crystal, symmetry, case, method, remark, result, measured
cuprite copper(I) oxide, -, -, DFT-PBEsol, -, direction-averaged hole mass m_h (harmonic mean) 0.346 m₀; VRH shear modulus G 5.62 GPa; E_Hill 16.63 GPa; C11 140.0 GPa; C12 125.0 GPa, "hole mass 0.58 m_e (cuprite), shear modulus 10.35 GPa (cuprite), Young's modulus 30.12 GPa (cuprite), C11 121 GPa, C12 105 GPa"
VW2Si6, Fmmm, -, LAK, -, mean density of states in a window of roughly ±0.2 eV centred on E_F 0.287 states/eV per atom, -
LiMnS2, R-3m, "biaxial ε_∥ = -2.25%, (10-10) plane", PET-OMat-S (machine-learned potential), not the ground state, energy relative to the unstrained structure 0.143 meV/atom; avg. in-plane stress (+ = tension) -0.530 GPa, -
BiSb3Se3Te3, R3m, "biaxial ε_∥ = +2.4%, (001) plane", MACE-MPA-0+D3(BJ) (machine-learned potential), -, energy relative to the unstrained structure 6.174 meV/atom; avg. in-plane stress (+ = tension) 1.373 GPa, -
4H-silicon, -, -, PET-MAD-S 1.6 (machine-learned potential), -, cell volume per atom 20.2 A^3/atom, "Si (Fd-3m): volume 20.02 Å³/atom (298 K, diffraction)"
triiron tetraselenide, C2/m, "biaxial ε_∥ = -1.6%, (010) plane", DFT-PBEsol, -, net magnetic moment μ 0.36 μ_B/atom, "unstrained Fe3Se4 (ordered NiAs type, C2/m): saturation moment per atom 0.0986 μB"
HfTaN2, P-6m2, same cell size and shape as HfMoN2, DFT-PBEsol, -, average nearest-neighbor distance ⟨d_NN⟩ 2.206 Å; average Ta-site bond length (6 nearest neighbors) 2.190 Å, -
MnCoSi, Pnma, -, DFT-PBEsol, -, mean density of states in a window of roughly ±0.4 eV centred on E_F 0.857 states/eV per atom; DOS spin polarization near E_F -3.44 %; maximum local spin moment 2.263 μB, "ordered moment 2.2 μB (powder, for Mn, neutron diffraction)"
CdZn2S3, Imm2, -, DFT-PBE, -, min. optical phonon freq. at Γ (imag. as negative) 64.38 cm^-1; average ε_∞ 6.050; long-wavelength refractive index n_∞ averaged over polarisation directions 2.460, -
AgCuV2O6, Cmcm, -, PBE+U, -, E_form -1.59 eV/atom, -
MgZnO2, Cm, -, vdW-DF-cx, -, electron effective mass 0.26 m₀, -
titanium mononitride, P6_3/mmc, -, DFT-PBE, -, mean density of states in a window of roughly ±0.2 eV centred on E_F 0.565 states/eV per atom, -
TaTiNb2Cu4, P4mm, at a pressure of 16 GPa, DFT-PBEsol, -, mean density of states in a window of roughly ±0.2 eV centred on E_F 0.812 states/eV per atom, -
Al7PAs5Sb, R3m, -, PBEsol+D3(BJ), doubtful: it includes the strain energy of another functional's geometry, E_form -0.31 eV/atom, -
silicon dioxide, I4_1/amd, -1.6% [100] uniaxial strain, DFT-PBE, -, min. optical phonon freq. at Γ (imag. as negative) 331.1 cm^-1, -
PbZnSSe, Pmm2, -, PET-OMAD-S (machine-learned potential), -, E_form -0.42 eV/atom, -
Ba2ZrVO6, P4/mmm, -, PET-OMat-S (machine-learned potential), -, min. optical phonon freq. at Γ (imag. as negative) -423.9 cm^-1, -
CrTiN2, P4/mmm, -3% [001] uniaxial strain, DFT-r2SCAN, -, net magnetic moment μ 0.63 μ_B/atom, -
HfTiS4, P-3m1, -, HSE03, -, theoretical E_g 0.69 eV, -
V2TaMoS8, P-6m2, -, PBE+D3(BJ), -, net magnetic moment μ 0.16 μ_B/atom, -
tetragonal strontium stannate, I4/mcm, "biaxial ε_∥ = +3%, (100) plane", rigid-ion Morse (force field), -, cell volume per atom 13.9 A^3/atom, unstrained SrSnO3 (Pnma): volume 13.07 Å³/atom (diffraction)
Ti4N4SO, Cm, shear strain of +3.38% between the [001] and [010] directions, DFT-PBEsol, doubtful, direction-averaged hole mass m_h (harmonic mean) 3.266 m₀, -
Sc2InAl2N5, R-3m, R-3m order with 25% unlike pairs, DFT-PBEsol, -, E_form -1.26 eV/atom, -
YSc4N5, R-3m, "biaxial ε_∥ = -1.6%, (10-10) plane", DFT-PBEsol, -, energy relative to the unstrained structure 9.290 meV/atom; avg. in-plane stress (+ = tension) -7.808 GPa, -